- orthorhombic Cs₂K₄I₅Br in Amm2, No. 38, +5.4% shear strain between [001] and [010]: HISS+SOC calculated smallest direct gap 4.821 eV, hole mass (harmonic mean over directions) 1.044 m_e, energy relative to the unstrained cell 1.244 meV/atom, shear stress 0.166 GPa
- hexagonal Sr₃Ta₂O₃S₄ in P6₃, No. 173: r2SCAN meta-GGA density of states within about 0.4 eV of the Fermi level 0.263 states/eV per atom
- orthorhombic Pt₃NiZn in Cmcm, No. 63, no spin: optPBE-vdW (remark: doubtful: it includes the strain energy of another functional's geometry) energy relative to the ferromagnetic start 45.07 meV per Ni atom
- orthorhombic HfNiGe₂ in Pmn2₁, No. 31: WC density of states within about 0.2 eV of the Fermi level 0.407 states/eV per atom
- tetragonal indium monotelluride, +1.6% uniaxial strain along [001]: PET-OMat-S (machine-learned potential) volume 34.0 Å³/atom; vs measured: unstrained InTe (Fm-3m): volume = 29.22 Å³/atom (diffraction)
- RbLaAs in Imm2: r2SCAN meta-GGA density 4.901 g/cm³, mean distance to the nearest neighbour 3.129 Å, lattice constant a 4.584 Å, lattice constant b 5.275 Å, lattice constant c 16.77 Å, mean distance from the Rb site to its first shell of neighbours 3.698 Å
- rhombohedral potassium niobate, +1.5% shear strain between [11-20] and [1-100]: DFT (PBEsol) (remark: doubtful) hole mass (harmonic mean over directions) 1.538 m_e
- Mg14Si5O24 in Pbam: AM05 volume 10.0 Å³/atom; vs measured: volume = 9.72 Å³/atom (diffraction)